Simulation summary

## cubic TiSi2 in Fm-3m
MS2 results
N(E) within ~0.2 eV of E_F: 0.767 states/eV per atom
average Fermi velocity: 4.833 10⁵ m/s
spin polarization near the Fermi level: 33.95 %
maximum spin magnetic moment on a single atom: 0.415 μB

## tetragonal Nb2CN in P4/nmm, -2.4% uniaxial strain along [001], other dimensions held
DFT (r2SCAN) results
N(E) within ~0.2 eV of E_F: 0.399 states/eV per atom
uniaxial stress σ (positive in tension): -17.99 GPa

## CrWN2 in P63/mmc
DFT (PBEsol) results
remark: doubtful
cell volume per atom: 9.1 A^3/atom

## wurtzite ZnSe in P63mc, +3% biaxial strain in the (0001) plane, other dimensions held
Stillinger-Weber (force field) results
strain energy: 19.41 meV atom⁻¹
average in-plane stress (tensile positive): 4.513 GPa

## trigonal MoCrTaC3 in P3m1, +1% biaxial strain in the (0001) plane
MACE-MPA-0 (machine-learned potential) results
strain energy: 3.316 meV atom⁻¹
average in-plane stress (tensile positive): 5.218 GPa

## FeSi-type RuSi
SevenNet-0 (machine-learned potential) results
cell volume per atom: 13.0 A^3/atom

## orthorhombic Co5Ru in Amm2, +1.5% biaxial strain in the (100) plane
DFT (PBEsol) results
cell length a: 3.957 Å
b-axis lattice constant: 2.546 Å
lattice parameter c: 13.15 Å
density: 9.916 g cm⁻³
average nearest-neighbor distance: 2.455 Å
minimum first-shell distance around Co: 2.441 Å

## rhombohedral BiAg2InSb2 in R3m
DFT (PBE) results
cell volume per atom: 27.4 A^3/atom

## Na3As in P63/mmc, on the lattice of Na3Sb
DFT (PBEsol) results
lowest zone-center optical phonon frequency (negative if imaginary): 51.56 cm^-1

## tetragonal VTiO4 in I-4m2, started as F222
DFT (PBEsol) results
formation energy per atom: -2.74 eV per atom

## trigonal AlIn2NSb2 in P3m1, at 2 GPa
LAK results
N(E) within ~0.2 eV of E_F: 0.149 states/eV per atom

## ZnSiN2 in P3m1, -0.5% uniaxial strain along [0001]
DFT (PBEsol) results
mean lateral strain ε_lat: 0.104 %

## monoclinic Ni2PtCo in C2/m
EAM (force field) results
remark: without LO-TO splitting
highest Γ-point phonon frequency: 294 cm^-1

## monoclinic Al6P5As in Cm
PET-OMAD-S (machine-learned potential) results
θ_D^el: 481.4 K

## monoclinic ordered Sc0.25In0.25Al0.25Ga0.25N in P2/m
DFT (PBEsol) results
remark: without LO-TO splitting
highest Γ-point phonon frequency: 637 cm^-1

## cubic SrTiO3 in Pm-3m, +1.6% biaxial strain in the (001) plane, other dimensions held
DFT (LDA) results
calculated E_g (direct): 2.074 eV
experiment: unstrained SrTiO3 (cubic perovskite, Pm-3m): smallest direct gap 3.75 eV (Γ-Γ)

## cubic Cd3Nb in Pm-3m
DFT (PBEsol) results
density: 9.412 g cm⁻³
average nearest-neighbor distance: 2.994 Å
cell length a: 4.234 Å
average distance from the Cd site to its 12 nearest neighbors: 2.994 Å
experiment: a = 4.215 Å (diffraction)

## monoclinic HfSi3C2Ge2 in Cm
PET-MAD-S 1.6 (machine-learned potential) results
cell volume per atom: 14.8 A^3/atom

## tetragonal NbSnSr2O6 in P4/mmm
SevenNet-l3i5 (machine-learned potential) results
formation energy per atom: -2.44 eV per atom

## tetragonal PdCoFe2 in P4/mmm
DFT (PBE) results
cell volume per atom: 12.7 A^3/atom

## tetragonal BaTiO3 in P4mm, at 4 GPa
hybrid DFT (HSE06) results
calculated E_g (direct): 3.487 eV
experiment: BaTiO3 (tetragonal, P4mm) at ambient pressure: smallest direct gap 3.13 eV (single crystal, 298 K, from k^2 extrapolation, optical absorption edge)

## trigonal ordered Mg0.25Cd0.75S0.5Se0.5 in P3m1
PET-OMAD-S (machine-learned potential) results
bulk elastic modulus: 54 GPa

## carobbiite (KF)
DFT (PBE) results
ε(0): 6.4
experiment: static permittivity 5.5 (table mostly at 300 K)

## brannerite-type V2ZnO6, -3.6% uniaxial strain along [010], other dimensions held
DFT (LDA) results
hole effective mass (harmonic mean over directions): 1.075 m₀
strain energy: 13.41 meV atom⁻¹
uniaxial stress σ (positive in tension): -11.66 GPa

## hexagonal-diamond Ge in P63/mmc, +1.5% biaxial strain in the (0001) plane
SevenNet-l3i5 (machine-learned potential) results
lowest zone-center optical phonon frequency (negative if imaginary): 66.62 cm^-1

## monoclinic Cu5Tl3O4 in C2
DFT (r2SCAN) results
remark: doubtful
hole effective mass (harmonic mean over directions): 1.006 m₀

## tetragonal ordered Sr0.5Ba0.5Hf0.5Ti0.5O3 in P4/mmm
rSCAN results
remark: doubtful
hole effective mass (harmonic mean over directions): 1.438 m₀

## cubic InPbO3 in Pm-3m
DFT (PBE) results
remark: doubtful: it includes the strain energy of another functional's geometry
formation energy per atom: -0.85 eV per atom

## wurtzite CdTe in P63mc, started as Cmc21
DFT (r2SCAN) results
formation energy per atom: -0.56 eV per atom
experiment: CdTe (F-43m): formation enthalpy -92.5 kJ/mol (single crystal, 298 K)

## monoclinic Zn2As2O7 in C2/m
DFT (PBEsol) results
calculated E_g (direct): 2.247 eV

## rhombohedral BiNi2Y2Sb in R3m
DFT (PBEsol) results
remark: doubtful: the gap is so narrow that the bands may be inverted
electron band mass: 0.74 m₀

## hexagonal ZrN in P63/mmc, +3% biaxial strain in the (0001) plane
DFT (r2SCAN) results
remark: doubtful
average Fermi velocity: 4.581 10⁵ m/s